Compound	Space group	Functional	Remark	Result	lab value
tetragonal Al5In2P7	#119	HSE06	-	computed smallest direct gap 2.128 eV	-
rock-salt SnS	#225	MS0	doubtful: the cell's symmetry or starting geometry may have kept it from a lower structure	cell volume per atom 24.5 A^3/atom	volume 24.39 Å³/atom (diffraction)
monoclinic AlRbTe2	#15	HSE06	-	computed E_gap 2.73 eV	-
cubic Be4Se3O	#215	HSE06	-	computed E_gap 2.52 eV	-